First-principles data

With rev-vdW-DF2, we obtain for WCrTe4 (space group P-6m2) an a of 3.580 Å and a c of 13.80 Å.

Calculations on NaAlGe (space group P4/nmm) with GGA-PBE yield an a of 4.192 Å, a c of 7.444 Å, a calculated density of 3.112 g/cc, an avg. NN distance r$_{NN}$ of 2.812 Å and a shortest nearest-neighbor distance of 2.640 Å. As measured, NaAlGe (P4/nmm) has a = 4.164, c = 7.427 Å (diffraction).

With GGA-PBE, we obtain for a F dopant on an O site (site 2 of 4) in HfTi$_{3}$O$_{8}$ (space group P2/m) (with 12.5% fluorine) an a of 4.749 Å, a b of 3.054 Å, a c of 9.469 Å, an average nearest-neighbor distance at the 3-coordinate dopant site of 2.167 Å and a per-atom volume change ΔV/V$_{0}$ of 2.682 %.

Calculations on an Ag dopant on a Sn site in Cd$_{2}$SnS$_{2}$Se (space group I4mm) (1/5 substitution) with GGA-PBEsol yield an a of 3.923 Å, a c of 16.60 Å, an average nearest-neighbor distance at the 6-coordinate dopant site of 2.752 Å and a per-atom volume change ΔV/V$_{0}$ of -2.435 %.

Calculations on C14 ZrAl$_{2}$ (space group P6$_{3}$/mmc) with r²SCAN yield an a of 5.275 Å and a c of 8.740 Å. As measured, it has a = 5.282, c = 8.748 Å (Zn2Mg type).

With GGA-PBEsol, we obtain for a Si dopant on a Ge site (site 5 of 7) in Ge$_{7}$C (space group P3m1) (1/28 substitution) an a of 3.817 Å, a c of 12.69 Å, a mean separation between the doped site and its nearest neighbour (NN) of 1.910 Å and a per-atom volume change ΔV/V$_{0}$ of -0.539 %.

Calculations on Pt$_{3}$SSe$_{2}$Te$_{3}$ (space group P3m1) with PBE+D3(BJ) yield an a of 3.897 Å, a c of 14.67 Å, a calculated density of 9.965 g/cc, an avg. NN distance r$_{NN}$ of 2.587 Å and a mean layer spacing of 14.67 Å.

With GGA-PBEsol, we obtain for Sr$_{2}$HfZrO$_{6}$ (space group Pmna) an a of 5.781 Å, a b of 8.118 Å and a c of 5.799 Å.

With GGA-PBEsol, we obtain for a Zn dopant on a B site (site 2 of 3) in GaB$_{3}$As$_{3}$Sb (space group Pmm2) (1/12 substitution) an a of 3.641 Å, a b of 3.567 Å, a c of 10.56 Å, an average nearest-neighbor distance at the 4-coordinate dopant site of 2.430 Å and a per-atom volume change ΔV/V$_{0}$ of 2.348 %.

With r²SCAN, we obtain for a Sb dopant on a Ge site in Ge$_{3}$Si$_{3}$N$_{8}$ (space group R3) (1/6 substitution) an a of 9.389 Å, a c of 5.869 Å, an average nearest-neighbor distance at the 4-coordinate dopant site of 2.055 Å and a per-atom volume change ΔV/V$_{0}$ of 3.446 %.

With GGA-PBE, we obtain for BaIn4Si3 (space group P4/mmm) an a of 4.766 Å and a c of 9.295 Å.

Calculations on NiRu (space group P4/mmm) with GGA-PBE yield an a of 2.595 Å, a c of 3.676 Å, a calculated density of 10.71 g/cc, an avg. NN distance r$_{NN}$ of 2.595 Å and a shortest nearest-neighbor distance of 2.595 Å.